crystal, space group, system, theory, remark, result, observed
rhombohedral GaAlO₃, R3, "nitrogen-for-oxygen substitution (N_{O}) (site 2 of 2), 1/24 substitution", HSE06@PBE, doubtful, calculated widest gap near the Fermi level 2.784 eV, "GaAlO3 (alloy, R-3c): band gap 6.45 eV (film, XPS energy-loss onset)"
trigonal MgCdS₂, P3m1, -, r²SCAN0, -, calculated widest gap near the Fermi level 4.140 eV; calculated gap between filled and empty levels 4.140 eV, -
corundum-type In₂O₃, R3̄c, "neutral vacancy on the oxygen sublattice (V_{O}), 40-atom host supercell", GGA-PBEsol, -, calculated widest gap near the Fermi level 1.011 eV; calculated gap between filled and empty levels 1.011 eV, "undoped In2O3 (corundum (α), R-3c): optical gap 3.7 eV"
orthorhombic W₃MoO₁₂, Pmm2, "tantalum-for-tungsten substitution (Ta_{W}) (site 2 of 2), 1/6 substitution", GGA-PBEsol, -, calculated widest gap near the Fermi level 0.638 eV; calculated gap between filled and empty levels 0.000 eV, -